First-principles data

| compound | space group | case | method | atomic volume [Å³/atom] | experimental value |
|---|---|---|---|---|---|
| HfGeW2O10 | Pmm2, No. 25 | -1% biaxial strain parallel to (001) | SevenNet-l3i5 (machine-learned potential) | 13 | - |
| Al3B5Sb8 | P3m1, No. 156 | - | PBE+D3(BJ) | 20 | - |
| Sb10Te3 | R-3m, No. 166 | +3% biaxial strain parallel to (0001) | GGA-PBEsol | 31 | unstrained Sb10Te3 (R-3m): volume 30.84 Å³/atom (293 K, diffraction) |
| CoNiPAs | Pmm2 | at 16 GPa | PET-OMat-S (machine-learned potential) | 12 | - |
| Ru2TaTi | Pmma, No. 51 | - | GGA-PBE | 15 | - |
| SnSi3Ge4 | Pmm2 | -4.5% biaxial strain in the (001) plane | r²SCAN | 22 | - |
| ReMoS4 | P-6m2, No. 187 | under 0.5 GPa | PBE+D3(BJ) | 17 | - |
| KNi2In9 | P6/mmm | -2% biaxial strain in the (11-20) plane | GGA-PBEsol | 23 | unstrained KNi2In9 (P6/mmm): volume 23.64 Å³/atom (293 K, diffraction) |
| GaIn2P3 | P3m1, No. 156 | uniaxial strain ε = +1.5% along [0001] | PET-OMat-S (machine-learned potential) | 25 | - |
| Zn4CoO5 | P3m1, No. 156 | - | GGA-PBEsol | 11 | - |
| Ga3MnY8 | P63mc, No. 186 | - | GGA-PBE | 26 | - |
| Cu17Pd4Mn7 | P4mm, No. 99 | - | GGA-PBE | 13 | - |
| Sn3Si7C2 | P3m1 | at 4 GPa | GGA-PBEsol | 20 | - |
| Mn2LiNaO4 | Imma, No. 74 | - | PBE+U | 10 | - |
| CuGaSSe | Cc | +0.75% biaxial strain in the (001) plane | GGA-PBE | 21 | - |
| Cs3P | Fm-3m, No. 225 | under 2 GPa | r2SCAN+SOC | 37 | - |